Simulation summary

[GGA-PBE] H-lanthanum borate (P21/m), uniaxially strained by -1% along [001]: distance from O to its farthest first-shell neighbor = 1.384 Å, average Poisson strain = 0.226 %
[HSE] B3NP2 (P3m1): calculated band gap = 1.6 eV
[HSE] InAlSb2 (P3m1), (0001)-plane biaxial strain: -1.2%: calculated lowest direct band-gap energy E_dir = 0.786 eV
[GGA-PBEsol] Sc2Sn2O7 (Fd-3m) (remark: doubtful): formation energy from the elements = -2.5 eV/atom
[GGA-PBE] GaAlNP (P3m1), [11-20], [1-100] shear strain component = +4.5%: E(ε) − E(0) = 5.668 meV per atom, shear stress = 2.751 GPa
[GGA-PBEsol] GaAlNSb (Pmm2) (remark: without LO-TO splitting): highest Γ-point phonon frequency = 710 cm-1
[SevenNet-l3i5 (machine-learned potential)] Ti2CSi (R-3m), (0001)-plane biaxial strain: +0.8%: E(ε) − E(0) = 1.389 meV per atom, mean biaxial stress (tension positive) = 2.105 GPa
[optB88-vdW] ZrGeCl6 (P-31m): directional harmonic mean hole mass ⟨1/mh*⟩⁻¹ = 0.891 m_e
[LDA] bcc titanium: electronic density of states near the Fermi level (within about 0.2 eV) = 2.297 states/eV per atom, average Fermi velocity = 2.985 10⁵ m/s
[GGA-PBE] CuZn2O3 (P3m1), P3m1 order with 33% unlike pairs: formation energy from the elements = -1.1 eV/atom
[PW91] Be12Ni (I4/mmm): bulk modulus K = 139 GPa
[GGA-PBEsol] SnCSi (Cm): average volume per atom = 17 Å3/atom
[GGA-PBE] cubic lithium bismuthide: electron effective mass = 0.34 m_e
[GGA-PBEsol] Sc3GaO6 (R3): electron effective mass = 1.75 m_e
[HSE] hexagonal diamond silicon, (0001)-plane biaxial strain: +3.6% (remark: doubtful: the step to a band edge, which was taken from another method's bands, may not hold here): calculated band gap = 0.9 eV [expt.: unstrained Si (4-layer polytype, P63/mmc): band gap = 1.2 eV (optical transmission)]
[LDA] InGaNAs (R3m): electronic density of states near the Fermi level (within about 0.2 eV) = 0.295 states/eV per atom